PtAgCuZn (Pmm2) by optB86b-vdW → calculated band gap 0.00 eV
SnGe2Si5 (Amm2) by r2SCAN+rVV10 → calculated band gap 0.32 eV
ZnHgSeTe (R3m) by optB86b-vdW → calculated band gap 0.00 eV
In₆P₂As₃Sb (#8) by r²SCAN (remark: doubtful: the gap is so narrow that the bands may be crossed or inverted) → calculated band gap 0.02 eV
(110)-oriented BiNb surface (#109), 6.8 Å thick film by AM05 → calculated band gap 0.00 eV
(111)-oriented OsMg₂H₆ surface (#225), 3.8 Å thick film by HSE06@PBE → calculated band gap 5.06 eV
GeSiO4 (P21), (001) surface, 7.0 Å film by HSE06@PBE → calculated band gap 4.88 eV
(112̄0)-oriented Sr₂F₃Cl surface (#160), 4.2 Å thick film by PBEsol+D3(BJ) → calculated band gap 5.76 eV
Ba2SrTi3O9 (P-3m1) by HSE06 → calculated band gap 3.25 eV
GaS (gallium(II) sulfide) (#166) by HSE06@PBE → calculated band gap 2.32 eV; vs observed: GaS (3-layer polytype, R-3m): band gap = 2.55 eV (film, room-temperature photoluminescence)
Pb4HfZrSn2O12 (Amm2) by HSEsol → calculated band gap 3.37 eV
InTaPI (#156) by rev-vdW-DF2 → calculated band gap 0.00 eV
TiVO4 (P-421m) by PBEsol → calculated band gap 0.00 eV
(001)-oriented Al₁₂Mo surface (#204), 11.4 Å thick film by LDA → calculated band gap 0.00 eV
PbMgO₂ (#99), ultrathin sheet, 1L by LDA → calculated band gap 1.96 eV
In₃Al₅N₈ (#8) by HSE03 → calculated band gap 2.61 eV
NiAs-type vanadium phosphide (#194) by PBE → calculated band gap 0.00 eV
tetragonal LaOBiS₂, ultrathin sheet, 2 monolayers by HSE06@PBE → calculated band gap 1.01 eV; vs observed: bulk LaOBiS2 (layered BiS2-type, P4/nmm): band gap = 1.1 eV (ceramic, 300 K, ultraviolet photoemission)
CaO, (001) film, about 14 Å thick, with Sr for the outermost Ca by HSE06 → calculated band gap 2.82 eV
Al₂GaInN₄ (#6) by PBE → calculated band gap 1.89 eV
Ti₂NiCoO₆ (#146) by PBEsol (remark: not the ground state; doubtful: the gap is so narrow that the bands may be crossed or inverted) → calculated band gap 0.14 eV
(110)-oriented B1 magnesium oxide surface, 4.5 Å thick film by PBE0@PBE → calculated band gap 3.60 eV; vs observed: bulk MgO (rock salt, Fm-3m): band gap = 7.7 eV
ZnTe (zinc telluride), thin (101̄0)-oriented layer, ~7 Å thick, outermost Te replaced by Se by HSE06@PBE → calculated band gap 2.76 eV
Bi2Te3-type indium(III) telluride, ultrathin sheet, 2 monolayers by LDA → calculated band gap 0.00 eV; vs observed: bulk In2Te3 (F-43m): band gap = 1.0 eV (298 K)